Simulation summary

1. PbSiGe2 (P-4m2), neutral Pb interstitial, 32-atom cell: DFT (r2SCAN) (remark: doubtful: the cells may differ in a second way, such as a distortion that only some of them made, so their differences needn't come from the stated change) mean density of states in a window of roughly ±0.4 eV centred on E_F 0.362 states/eV per atom
2. La6YLuO12 (R-3): revPBE (remark: doubtful: it includes the strain energy of another functional's geometry) ΔE_f -3.34 eV/atom
3. CrAsBr (No. 156): DFT (LDA) (remark: doubtful) mean density of states in a window of roughly ±0.2 eV centred on E_F 0.241 states/eV per atom, electron spin polarization in an energy window around E_F 43.46 %
4. CdZnSe2(010) slab (No. 26), 7.2 Å thick film: DFT (PBEsol) γ_surf 0.33 J/m^2
5. BiSbTe3 (No. 160), two-dimensional crystal, 2-layer slab: r2SCAN+rVV10 (remark: doubtful) CBM depth below vacuum 4.38 eV
6. YLuSe2F2 (R-3m), Hf substituting for Lu, 1 in 4: DFT (PBE) cell length a 3.998 Å, lattice parameter c 26.75 Å, mean distance between the dopant and its 6 nearest neighbours 2.720 Å, relative change in mean atomic volume -1.896 %
7. orthorhombic MgGeN2(010) slab (No. 33), 6.6 Å thick film: PBE0@PBE CBM depth below vacuum 2.71 eV
8. CdH2O2, nitrogen atom occupying an oxygen lattice site in a sheet, sublattice concentration 1/14: HSE06+D3(BJ) (remark: doubtful) CBM depth below vacuum 3.10 eV
9. RhCuAl4 (No. 97), zinc atom occupying an aluminum lattice site, sublattice concentration 1/16: vdW-DF2 mean density of states in a window of roughly ±0.4 eV centred on E_F 0.419 states/eV per atom
10. SnS2(001) slab (No. 227), 5.2 Å thick film: PBE+D3 ionisation energy 5.88 eV; vs lab value: SnS2 (2H polytype, hexagonal layered, P-3m1): ionisation energy 6.44 eV (single crystal, (001) face, 300 K, XPS valence band and secondary electron cut-off)
11. Ru2Co3Si5(110) slab (No. 123), 8.1 Å thick film: DFT (PBE) mean density of states in a window of roughly ±0.2 eV centred on E_F 0.504 states/eV per atom
12. ScSbSeTe2, two-dimensional crystal: optB88-vdW (remark: doubtful) ionisation energy 5.85 eV
13. rh-In2O3: PBEsol+D3(BJ) calculated band gap 0.97 eV; vs lab value: optical gap 3.7 eV (corundum (α))
14. LN-type ZnSnO3: DFT (LDA) ΔE_f -1.88 eV/atom
15. BiInS3, two-dimensional crystal: HSE06@PBE calculated widest DOS gap near the Fermi level E_F 2.138 eV, calculated energy gap between occupied and unoccupied states 2.138 eV
16. half-Heusler MgPtSb, neutral antisite antimony on the platinum sublattice, 24-atom host supercell: vdW-DF mean density of states in a window of roughly ±0.4 eV centred on E_F 0.293 states/eV per atom
17. HfTe2 (No. 164), two-dimensional crystal, 3-layer slab: revPBE mean density of states in a window of roughly ±0.2 eV centred on E_F 0.274 states/eV per atom
18. CsLiSO4 (No. 173), neutral sulfur vacancy defect, 28-atom host supercell: DFT (PBE) total spin moment m_s of the cell 6 Bohr magnetons, largest on-site spin moment 1.252 Bohr magnetons
19. MoN (P63/mmc), (11-20) surface, 7.1 Å film: DFT (PBEsol) electron work function 4.29 eV; vs lab value: MoN (phase not stated): work function 5.33 eV (capacitor top electrode material)
20. CdCl2 (R-3m), sheet, 3 layers: PBEsol+D3(BJ) calculated lowest direct band-gap energy E_dir 3.516 eV; vs lab value: bulk CdCl2 (R-3m): band gap 6.4 eV (single crystal, near-normal-incidence reflectance)
21. wurtzite CdS(11-20) slab, 6.3 Å thick film: DFT (PBEsol) calculated lowest direct band-gap energy E_dir 2.163 eV; vs lab value: bulk CdS (P63mc): band gap 2.4 eV (bulk)
22. rock-salt NaCl(110) slab, 5.9 Å thick film: r2SCAN+D3(BJ) ionisation energy 6.37 eV; vs lab value: NaCl (Fm-3m): ionisation energy 9 eV
23. 3C-AlN(110) slab, 6.2 Å thick film: DFT (PBEsol) γ_surf 2.42 J/m^2
24. black As, two-dimensional crystal, 2-layer slab: PBE+D3 cleaving energy 0.47 J/m^2